DFT results

ZrNbSi (space group P3m1) by MACE-MPA-0 (machine-learned potential) => shear modulus (Hill average) 18.32 GPa, Young's modulus (Hill average) 51.80 GPa, elastic constant C11 129.4 GPa, elastic constant C12 68.14 GPa, elastic constant C13 91.64 GPa, elastic constant C33 156.5 GPa
zinc-blende AlAs (space group F-43m), at 4 GPa by DFT-PBEsol => shear modulus (Hill average) 40.36 GPa, Young's modulus (Hill average) 105.1 GPa, elastic constant C11 122.9 GPa, elastic constant C12 71.28 GPa, elastic constant C44 54.48 GPa; vs lab value: AlAs (F-43m) at ambient pressure: shear modulus = 44 GPa, Young's modulus = 116 GPa; AlAs (zinc blende, F-43m) at ambient pressure: C11 = 119.3 GPa (300 K), C12 = 57.2 GPa (300 K), C44 = 59.9 GPa (77 K)
perovskite caesium calcium fluoride by DFT-PBEsol => shear modulus (Hill average) 29.45 GPa, Young's modulus (Hill average) 74.76 GPa, elastic constant C11 109.0 GPa, elastic constant C12 26.45 GPa, elastic constant C44 23.44 GPa; vs lab value: shear modulus = 30.6 GPa (Voigt average of measured elastic constants), C11 = 102 GPa, C12 = 25.3 GPa, C44 = 25.5 GPa
beta-mercury(II) sulfide (space group F-43m) by DFT-PBEsol => shear modulus (Hill average) 15.85 GPa, Young's modulus (Hill average) 43.72 GPa, elastic constant C11 71.36 GPa, elastic constant C12 54.69 GPa, elastic constant C44 24.34 GPa, Poisson's ratio (Hill average) 0.379; vs lab value: C11 = 81.3 GPa (β, 300 K), C12 = 62.2 GPa (β, 300 K), C44 = 26.4 GPa (β, 300 K)
rock-salt CsCl (space group Fm-3m) by DFT-PBE => shear modulus (Hill average) 6.65 GPa, Young's modulus (Hill average) 17.13 GPa, elastic constant C11 29.89 GPa, elastic constant C12 5.35 GPa, elastic constant C44 4.30 GPa; vs lab value: CsCl (CsCl structure, Pm-3m): Young's modulus = 25.17 GPa (polycrystal, 298 K, Voigt-Reuss-Hill average of single-crystal constants, from single-crystal elastic constants); CsCl (Pm-3m): shear modulus = 10.1 GPa
zinc monoxide (ZnO) by PET-OMAD-S (machine-learned potential) => shear modulus (Hill average) 38.40 GPa, Young's modulus (Hill average) 105.7 GPa, energy relative to the rocksalt structure -111.2 meV/atom, Poisson's ratio (Hill average) 0.377, longitudinal speed of sound in a polycrystal 5.820 km/s, transverse speed of sound in a polycrystal 2.591 km/s; vs lab value: shear modulus = 44.2 GPa, Young's modulus = 124 GPa (298 K), Poisson's ratio = 0.36 (polycrystal, 298 K), longitudinal speed of sound = 6.4 km/s (300 K), transverse speed of sound = 2.84 km/s (Voigt-Reuss-Hill average of measured elastic constants)
Si2CSn (space group Fmm2) by PET-OMat-S (machine-learned potential) => shear modulus (Hill average) 51.63 GPa, Young's modulus (Hill average) 130.7 GPa, Poisson's ratio (Hill average) 0.266, longitudinal speed of sound in a polycrystal 6.287 km/s, transverse speed of sound in a polycrystal 3.552 km/s, elastic Debye temperature 441.1 K
AlRhCu6 (space group P-6m2) by MACE-MPA-0 (machine-learned potential) => shear modulus (Hill average) 43.34 GPa, Young's modulus (Hill average) 118.1 GPa, elastic constant C11 199.5 GPa, elastic constant C12 132.2 GPa, elastic constant C13 92.56 GPa, elastic constant C33 255.9 GPa
HfWCN (space group P3m1) by PET-OMAD-S (machine-learned potential) => shear modulus (Hill average) 172.4 GPa, Young's modulus (Hill average) 430.6 GPa, elastic constant C11 523.8 GPa, elastic constant C12 140.4 GPa, elastic constant C13 154.6 GPa, elastic constant C33 639.7 GPa
TaRuRhAl (space group P4mm) by PET-OMat-S (machine-learned potential) => shear modulus (Hill average) 70.80 GPa, Young's modulus (Hill average) 191.0 GPa, elastic constant C11 282.0 GPa, elastic constant C12 150.6 GPa, elastic constant C13 190.4 GPa, elastic constant C33 269.0 GPa
KTaO3 (space group Pm-3m), at 2 GPa by DFT-PBEsol => shear modulus (Hill average) 131.6 GPa, Young's modulus (Hill average) 327.4 GPa, elastic constant C11 474.6 GPa, elastic constant C12 81.94 GPa, elastic constant C44 100.2 GPa; vs lab value: KTaO3 (Pm-3m) at ambient pressure: shear modulus = 124 GPa, Young's modulus = 316 GPa, C44 = 107.1 GPa; KTaO3 (cubic perovskite, Pm-3m) at ambient pressure: C11 = 434.4 GPa (single crystal, Brillouin scattering), C12 = 102.7 GPa (single crystal, Brillouin scattering)
cubic aluminum monophosphide by PET-OMAD-S (machine-learned potential) => shear modulus (Hill average) 42.90 GPa, Young's modulus (Hill average) 109.7 GPa, elastic constant C11 121.2 GPa, elastic constant C12 63.56 GPa, elastic constant C44 56.00 GPa, Poisson's ratio (Hill average) 0.279
ordered AgBr$_{0.75}$Cl$_{0.25}$ (space group Pm-3m) by GFN1-xTB (tight binding) => shear modulus (Hill average) 9.61 GPa, Young's modulus (Hill average) 27.23 GPa, energy of mixing from AgCl and AgBr in the Fm-3m structure -4.794 meV/atom, Poisson's ratio (Hill average) 0.417, longitudinal speed of sound in a polycrystal 3.349 km/s, transverse speed of sound in a polycrystal 1.264 km/s
AlSb (space group F-43m) by DFT-PBEsol => shear modulus (Hill average) 29.17 GPa, Young's modulus (Hill average) 74.10 GPa, elastic constant C11 80.73 GPa, elastic constant C12 40.17 GPa, elastic constant C44 37.22 GPa; vs lab value: shear modulus = 31.1 GPa (zincblende, isotropic polycrystal average), Young's modulus = 83 GPa (polycrystal, 298 K), C11 = 87.69 GPa (zinc blende, 300 K), C12 = 43.41 GPa (zinc blende, 300 K), C44 = 41.55 GPa (sphalerite, 300 K, ultrasonic wave propagation)
mercury(II) telluride (HgTe) (space group F-43m) by DFT-PBEsol => shear modulus (Hill average) 14.26 GPa, Young's modulus (Hill average) 38.42 GPa, elastic constant C11 52.56 GPa, elastic constant C12 36.56 GPa, elastic constant C44 21.00 GPa, Poisson's ratio (Hill average) 0.347; vs lab value: shear modulus = 14.7 GPa, Young's modulus = 39.4 GPa (290 K, Hill average from single-crystal stiffnesses), C11 = 53.86 GPa (single crystal, 290 K, ultrasonic), C12 = 36.6 GPa (zinc blende, 300 K), C44 = 20.4 GPa (single crystal, 290 K), Poisson's ratio = 0.344 (isotropic average of measured elastic constants)
InSc2N3 (space group P3m1) by PET-OMAD-S (machine-learned potential) => shear modulus (Hill average) 45.75 GPa, Young's modulus (Hill average) 123.7 GPa, elastic constant C11 217.5 GPa, elastic constant C12 108.9 GPa, elastic constant C13 93.39 GPa, elastic constant C33 222.0 GPa
O3-sodium cobalt oxide (space group R-3m) by DFT-PBEsol => shear modulus (Hill average) 93.25 GPa, Young's modulus (Hill average) 232.3 GPa, elastic constant C11 334.7 GPa, elastic constant C12 94.36 GPa, elastic constant C13 77.91 GPa, elastic constant C33 227.8 GPa
chalcopyrite silver indium ditelluride by PET-OMAD-S (machine-learned potential) => shear modulus (Hill average) 16.06 GPa, Young's modulus (Hill average) 42.51 GPa, elastic constant C11 53.22 GPa, elastic constant C12 33.62 GPa, elastic constant C13 33.42 GPa, elastic constant C33 53.67 GPa
Hf$_{2}$TiC$_{3}$ (space group P-3m1) by PET-OMAD-S (machine-learned potential) => shear modulus (Hill average) 167.8 GPa, Young's modulus (Hill average) 404.9 GPa, elastic constant C11 449.4 GPa, elastic constant C12 118.6 GPa, elastic constant C13 126.8 GPa, elastic constant C33 424.9 GPa
ZnSiO3 (space group R-3c) by MACE-MPA-0 (machine-learned potential) => shear modulus (Hill average) 36.66 GPa, Young's modulus (Hill average) 98.64 GPa, elastic constant C11 212.5 GPa, elastic constant C12 114.8 GPa, elastic constant C13 55.47 GPa, elastic constant C33 132.8 GPa
LiI (space group Fm-3m) by DFT-PBEsol => shear modulus (Hill average) 15.07 GPa, Young's modulus (Hill average) 37.03 GPa, elastic constant C11 42.76 GPa, elastic constant C12 12.70 GPa, elastic constant C44 15.10 GPa, highest zone-centre vibration of the computed cell 173.1 cm⁻¹; vs lab value: shear modulus = 10.89 GPa (NaCl structure, polycrystal, 298 K, Voigt-Reuss-Hill average of single-crystal constants, from single-crystal elastic constants), Young's modulus = 27.45 GPa (NaCl structure, polycrystal, 298 K, Voigt-Reuss-Hill average of single-crystal constants, from single-crystal elastic constants), C11 = 28.5 GPa (rock salt, single crystal), C12 = 14.21 GPa (NaCl type, single crystal, 295 K), C44 = 14.07 GPa (NaCl type, single crystal, 295 K)
Sr$_{4}$SO$_{3}$ (space group Pm-3m) by DFT-PBEsol => shear modulus (Hill average) 49.26 GPa, Young's modulus (Hill average) 121.1 GPa, highest zone-centre vibration of the computed cell 341.3 cm⁻¹, Poisson's ratio (Hill average) 0.229, longitudinal speed of sound in a polycrystal 5.559 km/s, transverse speed of sound in a polycrystal 3.297 km/s
Ti$_{2}$VC$_{2}$N (space group I4mm) by PET-OMat-S (machine-learned potential) => shear modulus (Hill average) 177.2 GPa, Young's modulus (Hill average) 434.9 GPa, elastic constant C11 506.2 GPa, elastic constant C12 177.1 GPa, elastic constant C13 128.1 GPa, elastic constant C33 509.8 GPa
PdPt$_{3}$ (space group Pm-3m) by EAM (force field) => shear modulus (Hill average) 64.07 GPa, Young's modulus (Hill average) 178.7 GPa, highest zone-centre vibration of the computed cell 182.5 cm⁻¹, energy of mixing from Pd and Pt in the Fm-3m structure 2.102 meV/atom, Poisson's ratio (Hill average) 0.395, longitudinal speed of sound in a polycrystal 4.378 km/s
potassium sodium rhodium fluoride K2NaRhF6 (space group Fm-3m, No. 225) by DFT-PBEsol => shear modulus (Hill average) 24.27 GPa, Young's modulus (Hill average) 62.34 GPa, elastic constant C11 105.0 GPa, elastic constant C12 19.72 GPa, elastic constant C44 16.34 GPa
ordered Ta$_{1.5}$Nb$_{0.5}$C (space group P3m1) by PET-MAD-S 1.6 (machine-learned potential) => shear modulus (Hill average) 106.9 GPa, Young's modulus (Hill average) 279.2 GPa, elastic constant C11 413.2 GPa, elastic constant C12 139.0 GPa, elastic constant C13 156.2 GPa, elastic constant C33 432.2 GPa
TiTaN (space group P3m1) by PET-OMat-S (machine-learned potential) => shear modulus (Hill average) 102.2 GPa, Young's modulus (Hill average) 265.5 GPa, elastic constant C11 404.8 GPa, elastic constant C12 134.3 GPa, elastic constant C13 124.2 GPa, elastic constant C33 410.9 GPa
GaAl3N4 (space group P-4m2), +3% uniaxial strain along [001] by DFT-PBEsol => shear modulus (Hill average) 113.8 GPa, Young's modulus (Hill average) 284.8 GPa, elastic constant C11 392.9 GPa, elastic constant C12 35.57 GPa, elastic constant C13 139.4 GPa
Mg$_{6}$BiAs$_{3}$ (space group Cm) by PET-OMAD-S (machine-learned potential) => shear modulus (Hill average) 18.72 GPa, Young's modulus (Hill average) 49.38 GPa, highest zone-centre vibration of the computed cell 323.8 cm⁻¹, energy of mixing from Mg3Bi2 and Mg3As2 in the P-3m1 structure 23.95 meV/atom, Poisson's ratio (Hill average) 0.319, longitudinal speed of sound in a polycrystal 4.089 km/s
B$_{2}$AlP$_{2}$Sb (space group I-4m2) by PET-OMAD-S (machine-learned potential) => shear modulus (Hill average) 65.63 GPa, Young's modulus (Hill average) 163.5 GPa, elastic constant C11 197.5 GPa, elastic constant C12 36.98 GPa, elastic constant C13 74.83 GPa, elastic constant C33 200.4 GPa
ScAgO$_{2}$ (space group P6$_{3}$/mmc) by DFT-PBEsol => shear modulus (Hill average) 40.07 GPa, Young's modulus (Hill average) 109.5 GPa, elastic constant C11 210.7 GPa, elastic constant C12 69.27 GPa, elastic constant C13 91.00 GPa
ScIrSi3 (space group I4mm) by PET-MAD-S 1.6 (machine-learned potential) => shear modulus (Hill average) 36.20 GPa, Young's modulus (Hill average) 99.61 GPa, elastic constant C11 152.3 GPa, elastic constant C12 117.1 GPa, elastic constant C13 106.4 GPa, elastic constant C33 269.0 GPa